{"formula": "GeSb2Se4", "sg": "R-3m", "xc": "G0W0 with spin-orbit coupling", "calculated Eg [eV]": 0.42}
{"formula": "manganese tin oxide MnSn2O6", "sg": "Pbcn", "xc": "hybrid DFT (HSE06)", "calculated minimum vertical gap between the valence and conduction bands [eV]": 3.38, "volumetric mass density [g/cc]": 6.63, "formation energy ΔEcp relative to the most competing phases [meV per atom]": 47}
{"formula": "Th2SnN2", "sg": "I4/mmm", "case": "(103) surface", "xc": "DFT (r2SCAN)", "specific surface energy [J/m²]": 0.74}
{"formula": "intermetallic Pd5InAl2", "sg": "Cmmm", "xc": "DFT (r2SCAN)", "formation energy [eV per atom]": -0.70}
{"formula": "calcium platinum silicide Ca2PtSi", "sg": "P21/m", "case": "(10-2) slab", "xc": "DFT (r2SCAN)", "specific surface energy [J/m²]": 0.81}
{"formula": "intermetallic HfPdCu", "sg": "I4mm", "xc": "DFT (r2SCAN)", "elastic shear modulus [GPa]": 63, "elastic modulus [GPa]": 168}
{"formula": "CdAlSbTe", "sg": "Pmn21", "case": "(100) surface, slab: large", "xc": "the study of adsorption in HSE06 (starting from r2SCAN+rVV10's structures)", "hybrid-DFT (HSE06) adsorption energy for *H [eV]": 0.41}
{"formula": "HfZrOs2", "sg": "Fm-3m", "case": "(100) surface", "xc": "DFT (r2SCAN)", "specific surface energy [J/m²]": 2.82}
{"formula": "mercury cadmium oxide HgCd5O6", "sg": "C2/m", "case": "fluorine interstitial", "xc": "DFT (r2SCAN)", "remark": "with the framework broken", "F–host binding energy for a single guest atom [eV]": -0.03}
{"formula": "intermetallic LaNi3", "sg": "R-3m", "xc": "DFT (r2SCAN)", "volume [Å³ per atom]": 15.0, "experiment": "volume = 15.56 Å³/atom (diffraction)"}
{"formula": "intermetallic ScNi2In2", "sg": "P-3m1", "xc": "DFT (r2SCAN)", "volumetric mass density [g/cc]": 7.42, "formation energy ΔEcp relative to the most competing phases [meV per atom]": 13, "cohesive energy per atom [eV per atom]": 4.03, "DOS(EF) [per eV per atom]": 0.34}
{"formula": "intermetallic Ta5GaSn2", "sg": "I4/mcm", "case": "(001) slab", "xc": "DFT (r2SCAN)", "specific surface energy [J/m²]": 1.95}